Compound & Symmetry & Case & experiment & Theory & Remark & Result \\
\hline
ZrTa$_{5}$C$_{6}$ & C2/m & - & - & r2SCAN meta-GGA & - & volume per atom 11.4 Å3/atom \\
HfTiGe2O8 & Immm & - & - & RPBE & - & hole effective mass (harmonic mean over directions) 1.886 m₀ \\
CdAl$_{2}$HfO$_{6}$ & P-3m1 & - & - & HSE06@PBE & - & calculated lowest direct bandgap 3.412 eV \\
rutile SnO2 & P42/mnm & - & volume 11.91 Å³/atom (diffraction) & PET-OMAD-S (machine-learned potential) & - & volume per atom 12.2 Å3/atom \\
Ge2COS & Cc & +1.5% biaxial strain in the (001) plane, other dimensions held & - & PBE0@PBE & - & calculated lowest direct bandgap 3.140 eV \\
AlGaO$_{3}$ & R32 & - & - & MACE-MPA-0 (machine-learned potential) & without LO-TO splitting & highest-frequency Γ mode without LO–TO splitting 685 cm^-1 \\
ordered GeS$_{0.25}$Se$_{0.75}$ & Pm & - & - & GW (G₀W₀@PBEsol) & - & calculated lowest direct bandgap 1.295 eV \\
CaMgO4 & P21/c & - & - & DFT (PBEsol) & - & formation energy from the elements -1.86 eV/atom \\
MgZn$_{5}$Se$_{3}$Te$_{3}$ & P3m1 & - & - & DFT (PBEsol) & without LO-TO splitting & highest-frequency Γ mode without LO–TO splitting 281 cm^-1 \\
ordered In$_{0.5}$Ga$_{0.5}$S & P-6m2 & -0.75% uniaxial strain along [1-100] & - & PBE+D3(BJ) & - & average transverse strain 0.186 % \\
indium monoselenide & - & sheet, +2.4% biaxial strain in its plane & - & DFT (PBE) & - & electron affinity χ 4.78 eV \\
ScIn$_{2}$P$_{2}$As & P-6m2 & at 4.5 GPa & - & optB88-vdW & - & density of electronic states g(E) within roughly 0.2 eV on either side of the Fermi level 0.235 states/eV per atom \\
W3SnSe3Te5 & Pm & - & - & r2SCAN+D3(BJ) & - & average of the 8 shortest interatomic distances from the Sn site 2.976 Å \\
CdMnS$_{2}$ & Cm & +2.4% uniaxial strain along [100] & - & DFT (PBE) & - & magnetic moment 0.00 Bohr magnetons per atom \\
HfGeSi$_{4}$N$_{8}$ & Pm & - & - & DFT (PBEsol) & - & electron effective mass 0.56 m₀ \\
Pb$_{6}$C$_{5}$Ge & P3m1 & - & - & SevenNet-0 (machine-learned potential) & - & formation energy from the elements 1.35 eV/atom \\
Li$_{2}$NaAs & Fm-3m & - & - & DFT-LDA & without LO-TO splitting & highest-frequency Γ mode without LO–TO splitting 342 cm^-1 \\
Al$_{3}$As$_{2}$Sb & I-4m2 & -1.5% uniaxial strain along [001] & - & r2SCAN meta-GGA & - & electron effective mass 0.35 m₀ \\
Cd2SSe & P4/mmm & - & - & rVV10 & - & volume per atom 22.6 Å3/atom \\
Ba$_{2}$ZrTiO$_{6}$ & Fm-3m & -1.5% uniaxial strain along [111] & - & RPBE & - & hole effective mass (harmonic mean over directions) 1.251 m₀ \\
ordered Al$_{1.5}$Ga$_{0.5}$O$_{3}$ & R3 & - & - & DFT (PBE) & - & electron effective mass 0.37 m₀ \\
CsNbWO6 & Imma & - & - & DFT (PBE) & - & calculated lowest direct bandgap 3.080 eV \\
Ta$_{2}$NbN$_{3}$ & P-6 & - & - & revPBE & - & volume per atom 11.7 Å3/atom \\
cadmium(II) iodide & - & sheet & - & DFT (PBE) & - & calculated energy gap 2.47 eV \\